Formula; Space group; Theory; Remark; Formation energy per atom [eV atom⁻¹]; expt.
ε-Ti2N; P42/mnm; AM05; -; -1.42; formation enthalpy = -397.4 kJ/mol, or -1.373 eV/atom (handbook value quoted as experimental)
C26H16S2; P2/c, #13; r2SCAN+D4; -; -0.02; -
UNiSb2; P4/nmm, #129; AM05; "not the ground state; doubtful: it includes the strain energy of another functional's geometry"; -0.31; -
MgZrPdAg; F-43m, #216; r2SCAN; -; -0.41; -
Ba3Mg4La; P4/mmm, #123; PET-OMat-S (machine-learned potential); -; -0.05; -
LuCu2As2; P-3m1; HSE06; doubtful: it includes the strain energy of another functional's geometry; -0.66; -
Rb2LiRhF6; Fm-3m; rSCAN; -; -2.62; -
Nb2TaSiGe5; C2, #5; PET-MAD-S 1.6 (machine-learned potential); -; -0.31; -